First-principles data

InB2N3, two-dimensional structure, +1.5% in-plane uniaxial strain perpendicular to the shortest lattice vector | LAK | EA 1.81 eV
indium gallium selenide In3GaSe4 (I-42m, tetragonal) | DFT-LDA | lowest optical phonon frequency at Γ (imaginary shown as negative) -37.77 1/cm
tin silicide SnSi5 (P3m1, trigonal) | GFN1-xTB (tight binding) (remark: without LO-TO splitting) | highest optical phonon frequency at Γ 467 1/cm
Rb2Y2S3O (Pm, monoclinic) | DFT (PBEsol) (remark: doubtful) | electron effective mass 0.54 m₀
scandium orthoaluminate (R3c, rhombohedral) | rigid-ion Morse (force field) | lowest optical phonon frequency at Γ (imaginary shown as negative) 215.9 1/cm
BaCr2Si2O8 (P-3m1) | PBE+U | largest on-site spin moment 2.850 μB
tungsten molybdenum selenide WMoSe4, two-dimensional structure, at the lattice parameters of WMoS4 | PBE0@PBE | calculated E_g (direct) 2.593 eV
wurtzite mercury(II) selenide (P63mc, hexagonal) | PBE+D3(BJ) | volume per atom 29.6 Å³ per atom [experiment: HgSe (F-43m): volume 28.07 Å³/atom (diffraction)]